DFT results

| Crystal | Space group | Case | Theory | Remark | Result | expt. |
|---|---|---|---|---|---|---|
| MoGe2 (molybdenum digermanide) | Pnma | - | GGA-PBEsol | - | volume 15.5 Å³ per atom | volume 15.65 Å³/atom (diffraction) |
| Ge (germanium) | - | Br on a lattice site, 1 in 54 | GGA-PBEsol | doubtful | substitution energy 1.81 eV | - |
| Al4CoY2Ge2 (101) surface | I4/mmm | 8.0 Å film | GGA-PBEsol | - | surface energy 1.62 J/m² | - |
| Ti2NbHfO8 (100) surface | Cmmm | 9.9 Å film | AM05 | doubtful | work function 4.25 eV | - |